formula, symmetry, system, functional, remark, volume [Å³/atom], experimental value
MoCo₃GeSi₃, "R3, rhombohedral", at 6 gigapascals, PET-OMat-S (machine-learned potential), -, 12.1, -
NaNbO₃, "P4mm, tetragonal", -, SevenNet-0 (machine-learned potential), -, 13.2, NaNbO3 (Pbcm): volume = 11.89 Å³/atom (diffraction)
Hf₂Ru₂VN₅, "I4/mmm, tetragonal", -, PBEsol, -, 10.2, -
Zn₂PCl, "P3m1, trigonal", ε_biax = -1.2% in the (0001) plane, MACE-MPA-0+D3(BJ) (machine-learned potential), -, 21.9, -
InAl₄BN₆, "P3m1, trigonal", -, PBE, -, 10.7, -
LaNdH₆, "R-3m, rhombohedral", -, PBE, -, 10.2, -
β-MnO₂, "P4₂/mnm, tetragonal", -, PBE, not the ground state, 9.5, volume = 9.25 Å³/atom (diffraction)
Pb₃Zr₂TiO₉, "Amm2, orthorhombic", -, PBE, -, 14.3, -